Crystal; Symmetry; Case; Functional; Remark; Result; experimental value
orthorhombic Ag8SnSe6; -; structure relaxed at the r²SCAN level; G0W0 from HSE06; it relaxed far from the starting structure; calculated E_gap 1.14 eV; band gap = 0.8 eV (powder, optical absorption)
amorphous InGaZnO4; -; Cu on In's site; HSE06; "this method failed its lab check; a learned potential made the glass; often metastable"; σ[ε(-1/-2)] over sites, level referenced to the VBM 0.46 eV; -
Ti-Ir-Ag compound Ti4IrAg; #123; Mössbauer signal from 193Ir nuclei; r2SCAN; -; "Ir quadrupole splitting -1.02 mm/s; electric field gradient Vzz at Ir -6.62 ×10²¹ V/m²; Ir quadrupolar asymmetry parameter ηQ 0.00"; -
cesium nickel iodide Cs2NiI4; #123; -; HSE06; -; "calculated minimum vertical gap between the valence and conduction bands 2.12 eV; calculated Eg (with SOC) 2.06 eV"; -
polar orthorhombic hafnium oxide; #29; substitutional Ru on the Hf site (RuHf); r2SCAN with HSE06 band edges; -; "(2+/+) charge transition level above the VBM 1.00 eV; (2+/+) charge transition level below the CBM 5.08 eV; (+/0) charge transition level above the VBM 2.16 eV; (+/0) charge transition level below the CBM 3.92 eV; (0/−) charge transition level above the VBM 2.87 eV; (0/−) charge transition level below the CBM 3.21 eV"; -
KAu2UI8; P-1; 197Au Mössbauer spectrum; r2SCAN+rVV10; -; "Au quadrupole splitting -3.11 mm/s; electric field gradient Vzz at Au -27.2 ×10²¹ V/m²; Au quadrupolar asymmetry parameter ηQ 0.69"; -
lanthanum yttrium antimonide LaY2Sb2; #127; -; r2SCAN+rVV10; -; "electric field gradient Vzz at La 12.6 ×10²¹ V/m²; La quadrupolar asymmetry parameter ηQ 0.00; magnitude of CQ(La) 62.5 MHz; highest-frequency La NQR line 13.4 MHz; electric field gradient Vzz at Y 3.19 ×10²¹ V/m²; Y quadrupolar asymmetry parameter ηQ 0.13"; -
La-Hf-Ir-Zn compound LaHfIr2Zn; #119; Mössbauer signal from 193Ir nuclei; r2SCAN; -; "Ir quadrupole splitting -3.83 mm/s; electric field gradient Vzz at Ir -23.8 ×10²¹ V/m²; Ir quadrupolar asymmetry parameter ηQ 0.51"; -
NASICON-type rubidium zirconium phosphate; -; substitutional Ta on the Zr site (TaZr), at the defect's most favorable μ limit; r2SCAN with HSE06 band edges; -; ΔEf(q = 0) with the Fermi energy at the VBM 1.06 eV; -
chromium tin iridium oxide CrSnIrO6; #102; -; r2SCAN+U; -; "electric field gradient Vzz at Ir 24.1 ×10²¹ V/m²; Ir quadrupolar asymmetry parameter ηQ 0.18; magnitude of CQ(Ir) 475 MHz; highest-frequency Ir NQR line 239 MHz"; -
Sr-Ir-Zn compound Sr2Ir2Zn; #71; -; r2SCAN; -; "electric field gradient Vzz at Ir -18.7 ×10²¹ V/m²; Ir quadrupolar asymmetry parameter ηQ 0.77"; -
niobium palladium sulfide Nb2PdS5; #12; -; r2SCAN with spin–orbit coupling; The undoped crystal's own electrons and holes change the coefficient by 10 μV/K or more up to 10²¹ per cm³ at 300 K, up to 10²¹ at 600 K and up to 10²¹ at 900 K, and the second set's often at heavier doping and lower temperature too. Those values, of which some even have their sign reversed, hang on the overlap, and on giving electrons and holes the same relaxation time. r2SCAN can close a real gap; Seebeck coeff. (intrinsic, 2nd most conductive direction, 900 K) 2 uV/K; -
tetragonal AgTaF6(102) deposited on trigonal GeO2(10-11); -; -; r2SCAN+rVV10; -; "interface separation energy 0.39 J/m2; potential step due to the interface dipole 0.89 eV"; -
B-tantalum pentoxide; #15; Cr at an interstitial site (Cr(i)), at the defect's most favorable μ limit; r2SCAN with HSE06 band edges; -; formation energy with the Fermi level at midgap -3.52 eV; -
chalcopyrite cadmium tin phosphide; -; Sn self-interstitial (Sn(i)), at the defect's most favorable μ limit; r2SCAN+rVV10 with HSE06 band edges; further charges may be stable; "ΔEf(q = +4) with the Fermi energy at the VBM 1.51 eV; ΔEf(q = +3) with the Fermi energy at the VBM 1.79 eV"; -
cubic InSb(110) grown on zircon GdVO4(100); -; -; r2SCAN+rVV10 with HSE06 band edges; "4f levels left out; this method missed its lab check"; conduction band offset of InSb with respect to GdVO4 -0.31 eV; -
Ba3VO6; Cmc21; -; r2SCAN shifted to the HSE06 gap; -; real refractive index (589 nm) 1.58; -
baddeleyite-type niobium oxynitride; #14; missing O atom (VO); r2SCAN with HSE06 band edges; further charges may be stable; "(2+/+) charge transition level above the VBM 2.18 eV; (2+/+) charge transition level below the CBM 0.58 eV; (+/0) charge transition level below the CBM 0.33 eV"; -
Hf-Ru-Au compound Hf5Ru4Au; #123; -; r2SCAN; -; "electric field gradient Vzz at Au 2.72 ×10²¹ V/m²; Au quadrupolar asymmetry parameter ηQ 0.00; magnitude of CQ(Au) 35.9 MHz; highest-frequency Au NQR line 18.0 MHz"; -
tricalcium aluminate; #139; substitutional Fe on the Al site (FeAl), at the defect's most favorable μ limit; r2SCAN with HSE06 band edges; -; formation energy with the Fermi level at midgap 0.17 eV; -
yttrium iron boride Y2Fe3B6; #65; -; r2SCAN with spin–orbit coupling; -; "anisotropy constant K 0.24 MJ/m³; E_MAE 0.059 meV per magnetic atom"; -
wurtzite zinc oxide; #186; substitutional Pm on the Zn site (PmZn); HSE06; "further charges may be stable; 4f levels left out"; (+/0) charge transition level above the VBM 2.49 eV; -
Fe-Co compound FeCo3; #10; -; r2SCAN with spin–orbit coupling; -; "anisotropy constant K 0.13 MJ/m³; E_MAE 0.0088 meV per magnetic atom; anisotropy field Ba 0.14 T; theoretical maximum energy product 236 kJ/m³"; -
Ni-Rh-Cu compound NiRhCu; #156; -; r2SCAN with spin–orbit coupling; -; "Rh orbital moment for magnetization along the c axis 0.017 μ_B; Cu orbital moment for magnetization along the c axis 0.002 μ_B; orbital moment of Rh for a-axis magnetisation 0.040 μ_B; orbital moment of Cu for a-axis magnetisation 0.002 μ_B"; -
lead iridium oxide Pb3IrO7; #63; -; r2SCAN; -; "electric field gradient Vzz at Ir -11.9 ×10²¹ V/m²; Ir quadrupolar asymmetry parameter ηQ 0.09; magnitude of CQ(Ir) 235 MHz; highest-frequency Ir NQR line 118 MHz"; -
Fe3Ge2; P-6m2; -; r2SCAN with spin–orbit coupling; -; "anisotropy constant K -0.21 MJ/m³; E_MAE -0.031 meV per magnetic atom"; -
potassium manganese phosphide KMnP; #129; -; r2SCAN; -; maximum magnon velocity v_max 35 km/s; -
Ni3Se4O10Cl2; #12; temperature: 300 K; r2SCAN+U; -; phononic part of the thermal conductivity for heat flow along the crystallographic a axis 1.3 W/m·K; -
orthorhombic AlGaN2(010) [wurtzite (10-10)] grown on cubic PbSe(100); -; -; r2SCAN+rVV10 with HSE06 band edges; this method missed its lab check; conduction band offset of AlGaN2 with respect to PbSe 2.49 eV; -
Ni-Pd-Zn compound Ni2Pd3Zn; #65; -; r2SCAN; -; "electric field gradient Vzz at Zn -0.31 ×10²¹ V/m²; Zn quadrupolar asymmetry parameter ηQ 0.77; magnitude of CQ(Zn) 0.924 MHz; highest-frequency Zn NQR line 0.254 MHz"; -
chromium manganese arsenide Cr3MnAs4; #10; -; r2SCAN with spin–orbit coupling; -; "orbital moment of Mn with magnetisation in the [1 0 −0.28] direction 0.015 μ_B; orbital moment of Mn with magnetisation in the [0.32 0 1] direction 0.019 μ_B"; -
Ca-Ir-Au compound Ca4IrAu; #15; -; r2SCAN; -; "electric field gradient Vzz at Ir -30.7 ×10²¹ V/m²; Ir quadrupolar asymmetry parameter ηQ 0.15; magnitude of CQ(Ir) 606 MHz; highest-frequency Ir NQR line 304 MHz; electric field gradient Vzz at Au 9.75 ×10²¹ V/m²; Au quadrupolar asymmetry parameter ηQ 0.49"; -